Computed values

[DFT (PBEsol)] tetragonal AgCuZnAl [P4mm]: elastic constant C13 = 117.5 GPa, elastic constant C33 = 127.0 GPa, elastic constant C44 = 80.53 GPa, Drude plasma energy (mean over directions) = 7.363 eV, Drude plasma energy (in the basal plane) = 7.722 eV, Drude plasma energy (along c) = 6.588 eV
[r2SCAN+D3(BJ)] K3WO3F3 [R3]: computed band gap = 5.07 eV; vs lab value: K3WO3F3 (phase not stated): band gap = 4.3 eV (single crystal, inter-band transition energy)
[DFT (PBEsol)] rhombohedral SrB2PtO6 [R-3], +3% biaxial strain in the (11-20) plane, other dimensions held: lowest optical phonon at the zone centre (negative if imaginary) = 98.41 cm⁻¹, mean electronic relative permittivity = 4.556, long-wavelength refractive index (mean over directions) = 2.134
[rVV10] Ti3Se4Te2 [P3m1], on the lattice of Hf3Se4Te2 (remark: doubtful: the average over energy may be far from the value at the Fermi level itself, and can even change the other way): density of states within about 0.2 eV of the Fermi level = 0.487 states/eV per atom
[WC] tetragonal MgSc3Ag2 [P4/mmm]: density of states within about 0.2 eV of the Fermi level = 1.022 states/eV per atom
[DFT (r2SCAN)] tetragonal Ta4WTi [P4/mmm]: volume = 17.4 Å³/atom
[MACE-MPA-0 (machine-learned potential)] hexagonal TaNb5Te6 [P-62m] (remark: doubtful: it relaxed to a cell whose proportions differ from the given one's by over 8%): volume = 20.8 Å³/atom
[BLYP] cubic Cu6AsN [Fm-3m]: mean electron mass = 0.35 m_e
[DFT (PBEsol)] HfSiC2 [P63mc]: lowest optical phonon at the zone centre (negative if imaginary) = 44.44 cm⁻¹
[HSE12s] orthorhombic ZnGeN2 [Pna21]: computed band gap = 3.50 eV; vs lab value: band gap = 3.42 eV (powder)
[PET-MAD-S 1.6 (machine-learned potential)] K2LaBiTe4 [P2/m] (remark: without LO-TO splitting): top optical phonon = 137 cm-1
[PET-MAD-S 1.6 (machine-learned potential)] tetragonal LaTiPt2Ga [I-4m2] (remark: without LO-TO splitting): top optical phonon = 228 cm-1